crystal, symmetry, method, remark, theoretical band gap [eV], measured
C6H8CoO4, "C2/c, No. 15", HSE06, -, 4.34, -
O8 Pr1 Se2 Tl1, "R-3, No. 148", HSE06, 4f levels left out, 5.73, -
Ba3 In2 Np1 O9, "P-3m1, No. 164", HSE06, -, 3.25, -
Al3 Ga1 Ti2, "Cmmm, No. 65", r²SCAN, -, 0.00, -
spinel cadmium thioaluminate, -, r²SCAN, -, 3.02, "CdAl2S4 (I-4): optical gap = 3.94 eV (assuming a direct transition, at 85 K, from optical transmittance and reflectance, on a single crystal)"
LaP5O14, Pmna, HSE06, -, 7.54, -
Ag1 O6 W1 Zn2, "P1, No. 1", r²SCAN, -, 0.66, -
NbCoPt6, C2/m, r²SCAN, -, 0.00, -
Am1 Br6 Li2, "P-31m, No. 162", HSE06, -, 1.09, -
Tl2CuPa2S6, C2/m, HSE06, -, 0.99, -
Mn1 Rb2 Se6 U2, "C2/m, No. 12", HSE06, -, 1.86, -
Ba2Ag4SnBi3, P-4m2, r²SCAN+rVV10, -, 0.00, -
Br6 Os1 Rb2, "I4/mmm, No. 139", HSE06, -, 1.38, -
Ag1 K1 O1 Rb2, "P4/mmm, No. 123", HSE06, -, 1.08, -
Cl6 Li1 Rb2 U1, "Fm-3m, No. 225", HSE06, -, 2.93, -
O6 Sc1 Ta1 Ti1, "P4_2nm, No. 102", HSE06, -, 3.93, -
Cr1 F1 O3 Se1, "P-1, No. 2", HSE06, -, 4.13, -
CrV6Sb3O24, R3, HSE06, -, 3.46, -
Ba1 Cu4 P2, "Cmmm, No. 65", HSE06, -, 0.00, -
Cu5 Pd6 Y1, "Cmmm, No. 65", r²SCAN, -, 0.00, -
Zn5Ga4Al2, C2/m, r²SCAN, -, 0.00, -
orthorhombic Ca3AsN, -, HSE06, -, 1.70, -
C14H18ClNO2, "P-1, No. 2", HSE06, -, 4.72, -
Ba2CaAl2Sb4, C2/m, HSE06, -, 0.34, -